Calculated properties

compound	symmetry	method	result	observed
Ba₂TeF₂	I4/mmm, no. 139	HSE06	calculated smallest direct gap 3.20 eV	-
Cd₅Te₄S	I4̄, no. 82	r²SCAN	formation energy per atom -0.6 eV/atom	-
TlWSbO₆	Ima2, no. 46	r²SCAN	modulus of rigidity 70 GPa; Young modulus 172 GPa	-
A15 Nb₃Al	Pm3̄n, no. 223	r²SCAN	formation energy per atom -0.2 eV/atom	formation enthalpy = -77 kJ/mol (powder, 298 K, Knudsen effusion vapour pressure)
Ga₂BiP	I4̄2d, no. 122	r²SCANh	calculated smallest direct gap 0.63 eV; D_calc 6.28 g cm⁻³; decomposition energy ΔEd (compound minus competing phases) 61 meV per atom	-
Ba5Si8O21	C2/c	HSE06	calculated Eg 6.3 eV	-
(010) SrBiSe₂F surface	Pmn2₁, no. 31	r²SCAN+rVV10	E_vac − E_VBM 5.4 eV	-
Y₂TeO₆	P2₁2₁2₁, no. 19	r²SCAN	modulus of rigidity 68 GPa; Young modulus 175 GPa	-